DFT results

According to PBEsol+SOC, iron on the ruthenium site (Fe_Ru) in BaRuO3 (P63mc, #186) (25% Fe doping) has a total magnetization of the cell of 3.781 Bohr magnetons, a largest local magnetic moment (spin contribution) of 1.504 Bohr magnetons and a largest magnitude of the atomic orbital moment μL of 0.155 Bohr magnetons.
At the v2-sregTM level, a MgAuSb(110) slab (F-43m, #216) (thickness t = 9.1 Å) shows a calculated VBM–CBM gap of 0.00 eV.
At the HSE06 level, Li2Mn3Te4 (Cm, #8) shows a largest local magnetic moment (spin contribution) of 4.475 Bohr magnetons.
At the optB88-vdW level, MgAu8Ga2 (C2/m, #12) (remark: doubtful: it includes the strain energy of another functional's geometry) shows an E_form of -0.18 eV atom⁻¹.
According to PBEsol, PbBi3Fe3TiO12 (P1, #1) (remark: not the ground state) has a largest local magnetic moment (spin contribution) of 3.669 Bohr magnetons.
According to r2SCAN+SOC, ordered LaAg2In0.5Ga1.5 (P-4m2, #115) has an electronic DOS in a window of about ±0.4 eV centered on the Fermi energy of 0.567 states/eV per atom.
According to WC, In2AlAs2Sb (Cm, #8) (remark: doubtful: it includes the strain energy of another functional's geometry) has an E_form of -0.19 eV atom⁻¹.
When undoped YTiO3 (Pnma) is measured, the band gap is 0.6 eV (single crystal, 4 K, absorption onset). According to PBE0-1/3, tungsten on the titanium site (W_Ti) in perovskite YTiO3 (Pnma, #62) (site fraction 1/8) has a calculated widest DOS gap near the Fermi level EF of 3.626 eV, a calculated E_LUMO − E_HOMO of 3.626 eV and a total magnetization of the cell of 10 Bohr magnetons.
According to PBEsol, PtPd2Ag6 (C2/m) (remark: doubtful) has an electronic DOS in a window of about ±0.2 eV centered on the Fermi energy of 0.283 states/eV per atom.
At the HSE06+D3 level, a freestanding sheet of ordered GaSe0.25S0.75 (C2/m, #12) (2-layer slab) shows an average nearest-neighbor distance ⟨dNN⟩ of 2.346 Å, an out-of-plane distance between the outermost atoms of 12.95 Å and an average spacing between adjacent layers of 8.045 Å.
According to LDA, a freestanding sheet of MnCoSe2 (P-4m2, #115) (4-layer slab) (remark: doubtful) has a work function Φ of 4.64 eV.
At the BEEF-vdW level, MnCoZn2 (Pmmm, #47) shows an electronic DOS in a window of about ±0.4 eV centered on the Fermi energy of 0.669 states/eV per atom, a spin polarization around the Fermi energy of -50.17 % and a largest local magnetic moment (spin contribution) of 3.025 Bohr magnetons.
According to LDA, magnesium on the germanium site (Mg_Ge) in Cr3Si-type V3Ge (site fraction 1/8) (remark: doubtful: it includes the strain energy of another functional's geometry) has a ΔE_sub of 3.53 eV.
According to r2SCAN, neutral lithium in an interstitial position (Li_i) in SrHfO3 (R-3, #148) (30 atoms per supercell) has a greatest distance moved by any host atom of 0.281 Å.
According to HSE06, Ag2SbTe2Se (Cmc21, #36) (remark: doubtful: it includes the strain energy of another functional's geometry) has an E_form of -0.05 eV atom⁻¹.
According to LDA, Ba4In4As3P (Pm) has an electronic DOS in a window of about ±0.4 eV centered on the Fermi energy of 0.218 states/eV per atom.